First-principles data

| compound | symmetry | case | functional | remark | result | lab value |
|---|---|---|---|---|---|---|
| orthorhombic Ca₂SrSiCl₂ | Immm, #71 | lattice fixed to that of SrPb₂SiCl₂ | hybrid DFT (HSE06) | - | calculated lowest direct bandgap 0.307 eV | - |
| trigonal Sr₂TeI₂ | P-3m1, #164 | +2% biaxial strain in (0001), no Poisson relaxation | r²SCAN+D3(BJ) | - | strain energy per atom 4.706 meV atom⁻¹; mean in-plane normal stress in the tension-positive convention 0.857 GPa | - |
| orthorhombic lithium tetraselenophosphate | Pmn2₁, #31 | - | DFT (LDA) | - | calculated band gap 1.77 eV | - |
| rhombohedral AlBN₂ | R3m, #160 | at a pressure of 20 GPa | DFT-PBEsol | without LO-TO splitting | ω_max(Γ) 1220 cm⁻¹ | - |
| triclinic GaBr₂I | P-1, #2 | at a pressure of 8 GPa | HSE06+D3 | - | lowest zone-center optical phonon frequency (negative if imaginary) 41.83 cm⁻¹ | - |
| orthorhombic ScYB₄ | Pmmm, #47 | (1+1) SL | PET-OMAD-S (machine-learned potential) | - | Voigt–Reuss–Hill shear modulus 156.3 GPa; Young's modulus E in the Hill approximation 356.3 GPa; Poisson's ratio from the Hill-averaged bulk and shear moduli 0.140; polycrystalline longitudinal sound velocity 9.097 km/s; polycrystalline transverse sound velocity 5.886 km/s; elastic Debye temperature θD 868.2 K | - |
| tetragonal PdRb₂H₂ | I4/mmm, #139 | lattice fixed to that of Cs₂PdH₂ | hybrid DFT (HSE06) | - | calculated lowest direct bandgap 1.970 eV | - |
| NiPtAl4 | P4/mmm | - | DFT-PBEsol | doubtful | highest zone-center phonon frequency of the computed cell 361.3 cm⁻¹ | - |
| triclinic Ga₃AlMg₄As₄O₄ | P1, #1 | - | optPBE-vdW | - | E_f -1.43 eV/atom | - |
| tetragonal PtRh₄ | I4/m, #87 | - | MACE-MPA-0 (machine-learned potential) | - | mean atomic volume 14.4 Å³ per atom | - |
| tetragonal MoFr₂OI₅ | I4mm, #107 | uniaxial strain ∥ [110]: -1.5% | hybrid DFT (HSE06) | not the ground state | average lateral strain 0.597 % | - |
| RbNaS | P4/nmm | - | DFT-PBEsol | - | calculated lowest direct bandgap 2.430 eV | - |
| trigonal InNi₉Sb₂ | P-3m1, #164 | - | rVV10 | - | mean atomic volume 13.3 Å³ per atom | - |
| tetragonal elemental nitrogen | P4₂/mnm, #136 | at a pressure of 3 GPa | rVV10 | - | calculated lowest direct bandgap 6.380 eV | N2 (Pa-3): optical gap 8.5 eV (film, 6 K, VUV absorption) |
| orthorhombic NbHfN | Pmn2₁, #31 | - | DFT (r2SCAN) | - | mean atomic volume 14.3 Å³ per atom | - |
| tetragonal Be₂SSe | I-42d, #122 | at a pressure of 5 GPa | DFT (r2SCAN) | - | cell parameter a 4.934 Å; lattice parameter c 9.863 Å; density ρ 3.570 g/cc; mean NN distance 2.111 Å; minimum first-shell coordination distance d_min of Se 2.190 Å; d_max from Se to its first coordination shell 2.190 Å | - |